Mg2Cd3S3Te2 (space group No. 119)
functional: r²SCAN
cell volume per atom: 28 Å³ per atom

C7H7ClO4 (space group P-1), at 0.5 GPa
functional: rVV10
cell volume per atom: 10 Å³ per atom
experiment: C7H7ClO4 (P-1) at ambient pressure: volume 10.36 Å³/atom (120 K, diffraction)

Al3Ga3ScN7 (space group No. 8)
functional: GGA-PBEsol
cell volume per atom: 11 Å³ per atom

Ta3Ti3C4 (space group No. 156)
functional: GGA-PBEsol
cell volume per atom: 13 Å³ per atom

Fe2ScY5O2 (space group No. 38)
functional: MACE-MPA-0 (machine-learned potential)
cell volume per atom: 20 Å³ per atom

Mg3LuSc2N3O3 (space group C2/m)
functional: r²SCAN
cell volume per atom: 11 Å³ per atom

Al2Ga2N3P (space group No. 8)
functional: PET-OMAD-S (machine-learned potential)
cell volume per atom: 13 Å³ per atom

Pd3Co2Fe2 (space group No. 160), +0.8% biaxial strain in the (0001) plane
functional: EAM (force field)
cell volume per atom: 13 Å³ per atom

Pb3SSeTe (space group No. 44)
functional: r²SCAN
cell volume per atom: 30 Å³ per atom

TlNaCsPO4 (space group No. 82)
functional: HSE
cell volume per atom: 18 Å³ per atom

CaAg2Se4 (space group I41/a), at 2 GPa
functional: GGA-PBEsol
cell volume per atom: 23 Å³ per atom

CrPS2 (space group No. 12)
functional: GGA-PBEsol
remark: doubtful: it relaxed to a cell whose proportions differ from the given one's by over 8%
cell volume per atom: 17 Å³ per atom